Simulation summary

[PET-OMAD-S (machine-learned potential)] Rh4Cu2Ag3 (Immm): E_f = 0.24 eV per atom
[AM05] ordered Mg₀.₂₅Cd₀.₅Hg₀.₂₅Te (No. 38), Ga_Cd, on 1 of 8 sublattice sites (remark: doubtful: it includes the strain energy of another functional's geometry): substitutional energy = 0.71 eV
[BEEF-vdW] BaTiO₃ (No. 11), Sc_Ba, on 1 of 6 sublattice sites (remark: doubtful: it includes the strain energy of another functional's geometry): substitutional energy = 0.54 eV
[r2SCAN meta-GGA] Y8As3Te4S (R-3m), neutral S-on-Te antisite (site 1 of 2), 32-atom cell: electronic density of states near the Fermi level (within about 0.4 eV) = 0.371 states/eV per atom
[DFT (PBEsol)] CaScTaIr₂, (100) slab, ≈9 Å thick, Ir → Ru substitution at the outermost Ir sites: average nearest-neighbor distance = 2.594 angstrom, out-of-plane distance between the outermost atoms = 6.802 angstrom, d_NN between a substituted site and the rest of the film = 2.342 angstrom
[MACE-MPA-0 (machine-learned potential)] Mg₂HgSe₃ (No. 9) (remark: without LO-TO splitting): ω_max(Γ) = 266 cm^-1
[DFT (PBEsol)] ordered Mg₀.₂₅Cd₀.₂₅Zn₀.₅Te (No. 156) (remark: without LO-TO splitting): ω_max(Γ) = 274 cm^-1
[DFT (PBEsol)] Cs₂MgI₄ (No. 139): E_f = -1.54 eV per atom
[MACE-MPA-0 (machine-learned potential)] Sn₃Te₄ (No. 166), neutral Teᵢ, Sn-rich limit, 28-atom supercell (remark: doubtful: it includes the strain energy of another functional's geometry): E_f = 0.82 eV
[DFT (PBEsol)] Ti₁₂ZnSn₃ (No. 229): E_f = -0.27 eV per atom
[HISS] Ta₂Nb₇ (No. 12), (0 1 0) facet, 9.3 Å thick (remark: doubtful: it includes the strain energy of another functional's geometry): specific surface energy = 2.46 J m⁻²
[DFT (PBEsol)] Nb₂TiVS₆O₂ (No. 12) (remark: doubtful: the cell and its end members may not have kept one structure): ΔE_mix vs. Cmmm Nb₂TiVO₈ and Cmmm Nb₂TiVS₈ = 94.85 meV atom⁻¹
[SG4] NiAgCu₄Al₂ (No. 160), (112̄0) facet, 6.2 Å thick: calculated E_gap = 0.00 eV
[HSE06 hybrid DFT] MoCo₃Al₂ (No. 123), In_Al, dopant: In, 12.5%: electronic density of states near the Fermi level (within about 0.4 eV) = 0.244 states/eV per atom
[HSE06 hybrid DFT] RbWCl₆ (No. 166), (112̄0) facet, 14.2 Å thick: electron work function = 5.42 eV
[HSE06 hybrid DFT] La₇Rh₃ (No. 186), Ir_Rh, on 1 of 12 sublattice sites: calculated ε(lowest unoccupied) − ε(highest occupied) = 0.000 eV
[r2SCAN meta-GGA] BaAl₂S₄, (100) slab, with a thickness of about 8 Å, orientation given in the ordered crystal's own axes: calculated E_g (direct) = 3.970 eV
[PBEsol+DMFT] TiCu₃Ag₅ (No. 44): largest persistent d-electron local moment in the paramagnet = 0.953 μB, max. d-shell μ_inst = 1.861 μB, quasiparticle mass enhancement factor m*/m_b = 1.520
[r2SCAN meta-GGA] TaWMoP₃ (No. 25), neutral Va_W (site 1 of 2), relative to the pure elements, supercell of 48 atoms: E_f = 1.49 eV
[HSE06 hybrid DFT] BaAg₂GeS₄ (No. 23), (1 0 0) facet, 10.0 Å thick (remark: doubtful: a label or description may not fit the structure that was computed): calculated E_gap = 2.17 eV [measured: bulk BaAg2GeS4 (I-42m): band gap 2.02 eV (powder, UV-Vis-NIR diffuse reflectance)]
[SevenNet-0 (machine-learned potential)] CdSn₅Te₆ (No. 12), Bi_Sn (site 1 of 3), on 1 of 15 sublattice sites: substitutional energy = 0.24 eV
[HSE06 hybrid DFT] CdZn3O4 (I-42m), (100) surface, 9.4 Å film: calculated E_g (direct) = 1.496 eV [measured: CdZn3O4 (alloy, P63mc): band gap 2.46 eV (film, near-band-edge luminescence)]
[DFT (PBEsol)] Nb₂In₅, (100) slab, ≈10 Å thick, In → Zn substitution at the outermost In sites: electronic density of states near the Fermi level (within about 0.2 eV) = 0.818 states/eV per atom
[r2SCAN+SOC] Zr2ZnN (P63/mmc): electronic density of states near the Fermi level (within about 0.4 eV) = 0.455 states/eV per atom